| formula | space group | system | measured | method | remark | result |
|---|---|---|---|---|---|---|
| trigonal Ba₃O₂S | P3̄m1 | - | - | r²SCAN | - | mh* (harmonic average over directions) 0.945 m_e |
| alpha-vanadium pentoxide | - | +2.25% shear strain between [010] and [100] | unstrained V2O5 (layered V2O5 (PDF 41-1426), Pmmn): highest zone-centre phonon 996 cm⁻¹ (powder, operando Raman spectroscopy) | r²SCAN | without LO-TO splitting | highest Γ-point phonon frequency 1054 cm-1 |
| rhombohedral LaSrAsS | R3m | - | - | MACE-MPA-0 (machine-learned potential) | - | min. optical phonon freq. at Γ (imag. as negative) 90.97 cm-1 |
| tetragonal V₂Ta₂GeSi | P4mm | - | - | PET-MAD-S 1.6 (machine-learned potential) | - | B0 186 GPa |
| hexagonal Be₂Li₂PAs | P6̄m2 | - | - | RPA@r2SCAN | - | formation enthalpy -0.6 eV/atom |
| In5AlN3P3 | P3m1 | - | - | r²SCAN | - | cell parameter a 3.795 Å; lattice constant c 18.69 Å; mass per unit volume 5.245 g/cm3; average distance from each atom to its closest neighbor 2.221 Å; minimum first-shell coordination distance d_min of N 1.880 Å; longest N bond length in the first coordination shell 2.272 Å |
| orthorhombic InZn₂CuSr | Imm2 | - | - | GGA-PBEsol | - | polycrystalline P-wave velocity 3.705 km s⁻¹; vt (polycrystal) 1.831 km s⁻¹; Debye temperature from elastic constants 223.6 K |
| orthorhombic RhIr₃Mn₂Ta₂ | Fmmm | - | - | GGA-PBEsol | - | atomic volume 14 Å³ per atom |